Simulation summary

According to LAK, rutile tin(IV) oxide (P42/mnm) (-0.8% strain applied along the [110] axis) has a calculated energy gap of 2.0 eV. Measurements on unstrained SnO2 (rutile, P42/mnm) find a band gap of 3.5 eV.
According to r2SCAN, LaYPdGa (Amm2) has a ρ_calc of 6.667 g/cm^3, a mean nearest-neighbor separation of 2.790 Å, a cell parameter a of 4.496 Å, a length of lattice vector b of 4.377 Å, a lattice parameter c of 10.22 Å and a ⟨dNN⟩ (Ga site, 9-fold coordination) of 3.043 Å.
At the PBEsol level, KScTeSe (P1) shows a ΔEf of -1.4 eV per atom.
At the CHGNet 0.3.0 (machine-learned potential) level, Hf3ZrTi2Au3Cu3 (Cmm2) (remark: without LO-TO splitting) shows a highest Γ-point phonon frequency of 186 1/cm.
At the PBEsol level, AuAlSe2 (P42/m) shows an elastic stiffness constant C13 of 7.58 GPa, an elastic stiffness constant C33 of 57.49 GPa, an elastic stiffness constant C44 of 4.69 GPa, a ν_VRH of 0.289, a speed of sound (longitudinal, polycrystalline) of 2.012 km/s and a speed of sound (shear waves, polycrystal) of 1.095 km/s.
At the PET-OMat-S (machine-learned potential) level, TaPtTl (F-43m) shows a B0 of 146 GPa.
At the DD-PBE0 level, Na3WO3F3 (R3) (-1.2% uniaxial strain along [0001]) shows a calculated direct gap Eg,dir of 8.716 eV.
According to HSE06, Sr2LaNbO6 (R-3) has a calculated energy gap of 4.8 eV.
According to GFN1-xTB (tight binding), SnSi3 (P3m1) has a volume of 24 Å3/atom.
According to r2SCAN+rVV10, fluorite-type nickel disilicide has a density of states within about 0.2 eV of the Fermi energy of 0.272 states/eV per atom, an avg. Fermi velocity vF of 6.595 10⁵ m/s, a direction-averaged Drude plasma frequency of 5.297 eV and a bulk resistivity × MFP, directional mean of 13.97 10⁻¹⁶ Ω m². In experiments on it, the plasma energy is 4.6 eV (Drude fit to optical constants).
According to PBEsol, Fe3Co4Ge (P4/mmm) (pressurized to 4 GPa) has a total magnetic moment per atom of 1.8 Bohr magnetons per atom.
At the HSE06 level, HfTi2Fe3Al6 (Imm2) (on the lattice of HfTi2Ru3Al6) shows a calculated direct gap Eg,dir of 0.744 eV.